Computed values

PBE run on Sr₂NbInO₆ (Fm3̄m, cubic) finished: volume = 14.0 Å³/atom; vs measured: Sr2NbInO6 (P21/c): volume = 13.36 Å³/atom (diffraction)
MACE-MPA-0+D3(BJ) (machine-learned potential) run on BiSb3Se4Te2 (Pm), +1.5% biaxial strain in the (001) plane finished: volume = 28.8 Å³/atom
PBEsol run on spinel iron chromite, [110] axis strained uniaxially by -2% finished: volume = 10.0 Å³/atom; vs measured: unstrained FeCr2O4 (Fd-3m): volume = 10.50 Å³/atom (diffraction)
PET-OMAD-S (machine-learned potential) run on ZnIn2Se4 (I-4) finished: volume = 26.5 Å³/atom; vs measured: volume = 26.60 Å³/atom (diffraction)
MACE-MPA-0 (machine-learned potential) run on GaBPSb (R3m, rhombohedral) finished: volume = 19.1 Å³/atom
PET-MAD-S 1.6+D3(BJ) (machine-learned potential) run on InAl2As3 (I-4m2) finished: volume = 24.3 Å³/atom
PBE run on HfSi₅N₈ (I4̄, tetragonal) finished: volume = 10.7 Å³/atom
r²SCAN run on Ba₃Hf₂SnO₉ (P4/mmm, tetragonal), 4 GPa finished: volume = 14.0 Å³/atom
rev-vdW-DF2 run on SnSb₂S₂Te₂ (R3m, rhombohedral) finished: volume = 28.0 Å³/atom
PBEsol run on MnCoSi (Pnma, orthorhombic) (remark: doubtful) finished: volume = 11.6 Å³/atom; vs measured: volume = 12.27 Å³/atom (diffraction)
PBE run on HfTiC₂ (R3̄m, rhombohedral), -0.75% biaxial strain parallel to (0001) finished: volume = 11.3 Å³/atom
PET-OMat-S (machine-learned potential) run on SnTa₂CGe₂ (I4̄m2, tetragonal) finished: volume = 21.9 Å³/atom
PET-OMat-S+D3(BJ) (machine-learned potential) run on Mo4Se5Te3 (Pm) finished: volume = 21.6 Å³/atom
MACE-MPA-0 (machine-learned potential) run on δ′-niobium nitride finished: volume = 10.9 Å³/atom; vs measured: volume = 10.55 Å³/atom (diffraction)
PW91 run on gray arsenic (R3̄m, rhombohedral) finished: volume = 23.0 Å³/atom; vs measured: volume = 21.53 Å³/atom (diffraction)
PET-OMat-S+D3(BJ) (machine-learned potential) run on Ga₆AlP₇ (R3m, rhombohedral), [112̄0] axis strained uniaxially by +1% finished: volume = 20.3 Å³/atom